Calculated properties

Measurements on Cs2SnI6 (Fm-3m) find a volume of 43.67 Å³/atom (293 K, diffraction). vdW-DF-cx predicts that vacancy-ordered double perovskite Cs2SnI6 has a volume of 42.9 Å³/atom.

Measurements on LiGaSe2 (Pna21) find a volume of 22.98 Å³/atom (diffraction). r2SCAN+D4 predicts that β-NaFeO2-type LiGaSe2 has a volume of 23.1 Å³/atom.

Measurements on S (R-3) find a volume of 24.10 Å³/atom (diffraction). DFT (LDA) predicts that cyclohexasulfur (S) has a volume of 20.3 Å³/atom.

Experimentally, Ga2S3 (Cc) has a volume of 21.34 Å³/atom (294 K, diffraction). B3LYP predicts that monoclinic Ga2S3 [Cc] has a volume of 23.6 Å³/atom.

Experiment gives NaBiO3 (R-3) a volume of 14.30 Å³/atom (diffraction). DFT-PBEsol predicts that ilmenite NaBiO3 [R-3] has a volume of 14.5 Å³/atom.

Measurements on Mn2SiO4 (Pnma) find a volume of 11.62 Å³/atom (diffraction). BLYP predicts that Mn2SiO4 [Pnma] has a volume of 12.1 Å³/atom.

In the lab, GdAgGe (P-62m) shows a volume of 20.92 Å³/atom (diffraction). revPBE+D3 gives GdAgGe [P-62m] a volume of 20.1 Å³/atom.

In experiments on NbPt3 (P21/m), the volume is 15.35 Å³/atom (diffraction). hybrid DFT (HSE06) gives NbPt3 [P21/m] a volume of 15.4 Å³/atom.

In the lab, CuRh2S4 (Fd-3m) shows a volume of 16.76 Å³/atom (diffraction). rVV10 gives spinel CuRh2S4 a volume of 17.6 Å³/atom.

In experiments on NaB15 (Imma), the volume is 7.92 Å³/atom (diffraction). HSEsol gives orthorhombic NaB15 [Imma] a volume of 7.8 Å³/atom.

Measurements on ZrW2O8 (P213) find a volume of 17.44 Å³/atom (diffraction). optB88-vdW gives α-ZrW2O8 a volume of 18.0 Å³/atom.

In the lab, Ba3P3O10Cl (Pca21) shows a volume of 16.64 Å³/atom (293 K, diffraction). vdW-DF2 gives orthorhombic Ba3P3O10Cl [Pca21] a volume of 17.7 Å³/atom.

BLYP gives AlV4S8 [F-43m] a volume of 18.9 Å³/atom.

Experimentally, NdScO3 (Pnma) has a volume of 12.91 Å³/atom (diffraction). DFT (r2SCAN) predicts that orthorhombic perovskite NdScO3 has a volume of 13.0 Å³/atom.

In experiments on CsNO3 (P31), the volume is 17.70 Å³/atom (diffraction). LAK predicts that CsNO3 [P31] has a volume of 17.1 Å³/atom.

Measurements on Ba3V4O13 (C2/c) find a volume of 16.68 Å³/atom (diffraction). DFT-PBE gives monoclinic Ba3V4O13 [C2/c] (remark: it relaxed far from the starting structure) a volume of 17.6 Å³/atom.

Measurements on RuO2 (P42/mnm) find a volume of 10.46 Å³/atom (diffraction). DFT-PBE predicts that RuO2 [P42/mnm] has a volume of 10.6 Å³/atom.

When Be4Si2O7(OH)2 (Cmc21) is measured, the volume is 8.94 Å³/atom (diffraction). vdW-DF-cx predicts that orthorhombic Be4Si2O7(OH)2 [Cmc21] has a volume of 8.9 Å³/atom.

Measurements on Mn5Si3 (P63/mcm) find a volume of 12.44 Å³/atom (diffraction). DFT-PBEsol gives hexagonal Mn5Si3 [P63/mcm] a volume of 11.1 Å³/atom.

In the lab, WCl6 (R-3) shows a volume of 25.50 Å³/atom (diffraction). PET-OMat (a learned potential that was trained on PBE), at its own relaxed structure and not DFT's gives α-WCl6 a volume of 33.9 Å³/atom.

Measurements on Cs (Im-3m) find a volume of 111.66 Å³/atom (78 K, diffraction). DFT (r2SCAN) predicts that fcc Cs has a volume of 124.1 Å³/atom.

In the lab, KEuPSe4 (P21/m) shows a volume of 29.30 Å³/atom (173 K, diffraction). DFT (LDA) predicts that KEuPSe4 [P21/m] has a volume of 26.3 Å³/atom.

When GaP (F-43m) is measured, the volume is 20.24 Å³/atom (diffraction). r2SCAN, at 300 K with vibrations gives zinc blende GaP [F-43m] a volume of 20.4 Å³/atom.

When MnNi (P4/mmm) is measured, the volume is 11.89 Å³/atom (diffraction). DFT-PBEsol gives tetragonal MnNi [P4/mmm] a volume of 11.1 Å³/atom.

In the lab, K2Zn(CN)4 (Fd-3m) shows a volume of 22.41 Å³/atom (diffraction). BLYP predicts that cubic K2Zn(CN)4 [Fd-3m] has a volume of 24.0 Å³/atom.

In experiments on KOH (P21/c), the volume is 14.04 Å³/atom (diffraction). DFT-PBE predicts that monoclinic KOH [P21/c] has a volume of 14.4 Å³/atom.

Experimentally, Ni3V2O8 (Cmce) has a volume of 10.65 Å³/atom (diffraction). HSE06+D3 gives kagome-staircase Ni3V2O8 (remark: D3 may have made this false) a volume of 10.4 Å³/atom.

In the lab, NbSbO4 (Pna21) shows a volume of 13.47 Å³/atom (diffraction). hybrid DFT (HSE06) predicts that orthorhombic NbSbO4 [Pna21] has a volume of 13.7 Å³/atom.

In experiments on ZrIr (Pm-3m), the volume is 18.26 Å³/atom (diffraction). BLYP predicts that B2 ZrIr has a volume of 18.8 Å³/atom.

When Cs2CrO4 (Pnma) is measured, the volume is 20.71 Å³/atom (diffraction). r2SCAN+D3 gives orthorhombic Cs2CrO4 [Pnma] a volume of 20.9 Å³/atom.

When B6O (R-3m) is measured, the volume is 7.34 Å³/atom (diffraction). BEEF-vdW predicts that α-B6O has a volume of 7.4 Å³/atom.

Experimentally, TiRh (P4/mmm) has a volume of 14.95 Å³/atom (diffraction). LAK predicts that tetragonal TiRh [P4/mmm] has a volume of 15.3 Å³/atom.